{"formula": "Zn₂PN₃", "sg": "No. 36", "xc": "r2SCAN meta-GGA", "unit-cell parameter a [Å]": 9.329, "unit-cell edge length b [Å]": 5.448, "unit-cell parameter c [Å]": 4.931, "mass per unit volume [g cm⁻³]": 5.400, "average distance from each atom to its closest neighbor [Å]": 1.756, "shortest P–neighbor distance in the first coordination shell [Å]": 1.613, "expt.": "a = 9.378, b = 5.477, c = 4.924 Å (powder X-ray diffraction, on the paper's own axes)"}
{"formula": "TaTi3C2N2", "sg": "P4/mmm", "case": "on the lattice of HfTi3C2N2", "xc": "HSE06 hybrid DFT", "near-Fermi-level density of states (DOS, window half-width ≈ 0.2 eV) [states/eV per atom]": 0.297}
{"formula": "HfAu3S4", "sg": "P-43m", "xc": "HISS", "calculated E_gap [eV]": 0.00}
{"formula": "Ti-V compound Ti₂V", "sg": "No. 63", "xc": "r2SCAN+SOC", "volume [Å³ per atom]": 15.8}
{"formula": "Li3Sc3Ag3Al2Ga", "sg": "Imm2", "xc": "r2SCAN meta-GGA", "volume [Å³ per atom]": 16.7}
{"formula": "barium calcium sulfide Ba₂CaS₃", "sg": "No. 164", "xc": "DFT (PBEsol)", "elastic stiffness coefficient c33 [GPa]": 82.93, "elastic stiffness coefficient c44 [GPa]": 38.36, "Hill-averaged Poisson ratio": 0.261, "aggregate compressional wave velocity VP [km/s]": 4.703, "aggregate shear-wave velocity VS [km/s]": 2.673, "Debye temperature derived from elastic moduli [K]": 289.9}
{"formula": "chalcopyrite silver indium diselenide", "case": "+1.5% (110) biaxial strain, out-of-plane dimension fixed", "xc": "r2SCAN meta-GGA", "remark": "without LO-TO splitting", "highest Γ-point phonon frequency [cm-1]": 198, "expt.": "unstrained AgInSe2 (I-42d): highest zone-centre phonon 219 cm⁻¹ (single crystal, polarised far-infrared reflectivity at room temperature)"}
{"formula": "ordered MgS₀.₅Se₀.₂₅Te₀.₂₅", "sg": "No. 121", "xc": "SevenNet-l3i5 (machine-learned potential)", "elastic stiffness coefficient c44 [GPa]": 23.98, "Hill-averaged Poisson ratio": 0.327, "aggregate compressional wave velocity VP [km/s]": 4.839, "aggregate shear-wave velocity VS [km/s]": 2.455, "Debye temperature derived from elastic moduli [K]": 274.8}
{"formula": "Ti6In2ON", "sg": "Fm-3m", "xc": "DFT (PBEsol)", "magnetization M [μB per atom]": 0.10}
{"formula": "Mg-Sc-Au-Pt compound MgScAuPt", "sg": "No. 99", "case": "fixed MgScIrPt cell", "xc": "DFT (PBEsol)", "near-Fermi-level density of states (DOS, window half-width ≈ 0.2 eV) [states/eV per atom]": 0.410, "Fermi velocity averaged over the Fermi surface [10⁵ m/s]": 7.359, "unscreened plasma energy averaged over polarisation directions [eV]": 6.614, "basal-plane Drude plasma energy ħω_p [eV]": 6.456, "c-axis Drude plasma frequency [eV]": 6.920, "product of resistivity and electron mean free path, averaged over directions [10⁻¹⁶ Ω m²]": 9.185}
{"formula": "ordered InP₀.₇₅Sb₀.₂₅", "sg": "No. 38", "xc": "r2SCAN+D4", "formation energy per atom [eV per atom]": -0.28}
{"formula": "lutetium nickel phosphide LuNi₂P₂", "sg": "No. 164", "xc": "SCAN+rVV10", "formation energy per atom [eV per atom]": -0.98}